Simulation summary

When TaZr₃Si₂ (space group P3̄m1) is calculated with hybrid DFT (HSE06), the mean density of states in a window of roughly ±0.2 eV centred on EF is 0.353 states/eV per atom. When WBaAs₃ (space group C2/m) is calculated with DFT (r2SCAN), the mean density of states in a window of roughly ±0.2 eV centred on EF is 0.359 states/eV per atom. When Ga₃Rh₄Zr (space group R3̄m) (-2% isotropic strain within the (0001) plane) is calculated with DFT (r2SCAN), the mean density of states in a window of roughly ±0.2 eV centred on EF is 0.483 states/eV per atom, the strain energy is 11.07 meV/atom and the average of the two in-plane principal stresses (tension taken as positive) is -5.909 GPa. When CoCu₈ (space group I4/mmm) is calculated with DFT (r2SCAN), the mean density of states in a window of roughly ±0.2 eV centred on EF is 0.363 states/eV per atom, the spin polarization ratio near the Fermi energy is -18.94 % and the maximum local spin moment is 1.880 μB. We ran TM on SnAl₂GaLa₂ (space group P6̄m2) and found that its mean density of states in a window of roughly ±0.2 eV centred on EF is 0.413 states/eV per atom. Experimentally, NpAs (Fm-3m) has an ordered moment of 2.5 μB (for Np). When rocksalt NpAs is calculated with PBEsol+SOC, the mean density of states in a window of roughly ±0.2 eV centred on EF is 2.745 states/eV per atom, the maximum local spin moment is 3.104 μB and the magnitude of the largest atomic orbital magnetic moment is 3.662 μB. When In₂Cu₂PtCoZr₂ (space group P4̄m2) is calculated with DFT-PBEsol, the mean density of states in a window of roughly ±0.2 eV centred on EF is 0.685 states/eV per atom, the spin polarization ratio near the Fermi energy is -5.53 %, the Hill-averaged shear modulus GH is 46.37 GPa, the polycrystalline Young's modulus (Hill) is 126.5 GPa, the C11 is 232.2 GPa and the C12 is 87.60 GPa. When Zn2LaSi2 (space group P4/mmm) (on the lattice of Mg2LaSi2) is calculated with TASK, the mean density of states in a window of roughly ±0.2 eV centred on EF is 0.261 states/eV per atom. When NiHf₃ (space group Cmcm) is calculated with BLYP, the mean density of states in a window of roughly ±0.2 eV centred on EF is 1.161 states/eV per atom. We ran r²SCAN+rVV10 on AlRu₅Ti₄ (space group P4/mmm) and found that its mean density of states in a window of roughly ±0.2 eV centred on EF is 0.228 states/eV per atom. We ran optB88-vdW on Ta2NbIr3In3 (space group Amm2) and found that its mean density of states in a window of roughly ±0.2 eV centred on EF is 0.432 states/eV per atom. When CrRu₂TaN₄ (space group R3m) is calculated with DFT (r2SCAN), the mean density of states in a window of roughly ±0.2 eV centred on EF is 0.331 states/eV per atom, the spin polarization ratio near the Fermi energy is 97.82 % and the maximum local spin moment is 3.045 μB. When Pb₂NiBa (space group Cmcm) (uniaxial strain ∥ [100]: +0.5%) is calculated with hybrid DFT (HSE06), the mean density of states in a window of roughly ±0.2 eV centred on EF is 0.513 states/eV per atom, the strain energy is 0.138 meV/atom and the uniaxial stress σ (positive in tension) is 0.261 GPa. When La₆C₂SnSb (space group Fm3̄m) is calculated with AM05, the mean density of states in a window of roughly ±0.2 eV centred on EF is 0.638 states/eV per atom. We ran MS-B86bl on GaS (space group Fm3̄m) (same cell size and shape as GaSe) and found that its mean density of states in a window of roughly ±0.2 eV centred on EF is 0.503 states/eV per atom and its average Fermi velocity is 7.389 10⁵ m/s. We ran HSE12s on Ir2NiCu2Al5 (space group Cm) (-3% biaxial strain in the (010) plane) and found that its mean density of states in a window of roughly ±0.2 eV centred on EF is 0.318 states/eV per atom. We ran BLYP on Ti₂ZrN₃ (space group I4/mmm) and found that its mean density of states in a window of roughly ±0.2 eV centred on EF is 0.422 states/eV per atom. We ran OFR2 on Al (space group Im-3m) (at 2.5 GPa) and found that its mean density of states in a window of roughly ±0.2 eV centred on EF is 0.402 states/eV per atom and its average Fermi velocity is 15.90 10⁵ m/s. We ran hybrid DFT (HSE06) on Ir₂FeMg (space group Fm3̄m) and found that its mean density of states in a window of roughly ±0.2 eV centred on EF is 0.270 states/eV per atom, its spin polarization ratio near the Fermi energy is 15.85 % and its maximum local spin moment is 3.575 μB. When PrPtPdMg (space group P63mc) is calculated with DFT-PBEsol, the mean density of states in a window of roughly ±0.2 eV centred on EF is 2.379 states/eV per atom, the spin polarization ratio near the Fermi energy is 82.67 % and the maximum local spin moment is 1.888 μB. When Ag₃Co₄ (space group R3̄m) is calculated with DFT (r2SCAN), the mean density of states in a window of roughly ±0.2 eV centred on EF is 0.589 states/eV per atom, the spin polarization ratio near the Fermi energy is -57.47 % and the maximum local spin moment is 1.994 μB. We ran DFT-PBEsol on Pb₃NiSr (space group I4mm) (same cell size and shape as SrNiGe₃) and found that its mean density of states in a window of roughly ±0.2 eV centred on EF is 0.231 states/eV per atom. When InCr₂VB₄ (space group Pmmm) is calculated with hybrid DFT (HSE06), the mean density of states in a window of roughly ±0.2 eV centred on EF is 0.263 states/eV per atom, the Hill-averaged shear modulus GH is 115.3 GPa, the polycrystalline Young's modulus (Hill) is 296.7 GPa, the polycrystalline Poisson's ratio ν (Hill average) is 0.286, the longitudinal sound velocity vl (polycrystalline) is 7.479 km/s and the shear sound speed (polycrystalline) is 4.093 km/s. When D022 Al₃Nb (+1% isotropic strain within the (110) plane) is calculated with DFT-PBEsol, the mean density of states in a window of roughly ±0.2 eV centred on EF is 0.167 states/eV per atom, the average Fermi velocity is 2.894 10⁵ m/s, the strain energy is 3.259 meV/atom and the average of the two in-plane principal stresses (tension taken as positive) is 3.263 GPa. We ran hybrid DFT (HSE06) on AlBa₆SbP (space group P6̄) and found that its mean density of states in a window of roughly ±0.2 eV centred on EF is 0.563 states/eV per atom. We ran rev-vdW-DF2 on Re₂WS₂Se₄ (space group P3m1) and found that its mean density of states in a window of roughly ±0.2 eV centred on EF is 0.532 states/eV per atom. We ran DFT (r2SCAN) on Ga₅Ti₃ (space group Pmmm) and found that its mean density of states in a window of roughly ±0.2 eV centred on EF is 0.481 states/eV per atom. When In₂Au₅Cu (space group Pmm2) (+2% isotropic strain within the (010) plane) is calculated with TM (remark: doubtful: the k-mesh, or the interpolation on it, may be too coarse), the mean density of states in a window of roughly ±0.2 eV centred on EF is 0.308 states/eV per atom. When NiAg₃La₂ (space group Pmm2) is calculated with DFT-PBEsol, the mean density of states in a window of roughly ±0.2 eV centred on EF is 0.774 states/eV per atom. When V2GaC (space group P63/mmc) is calculated with AM05, the mean density of states in a window of roughly ±0.2 eV centred on EF is 0.566 states/eV per atom. When Zn₃Ni₂Ta (space group P4/mmm) is calculated with r²SCAN+rVV10, the mean density of states in a window of roughly ±0.2 eV centred on EF is 0.475 states/eV per atom. When Mg4Sn3 (space group Immm) (at 1 GPa) is calculated with TM, the mean density of states in a window of roughly ±0.2 eV centred on EF is 0.405 states/eV per atom.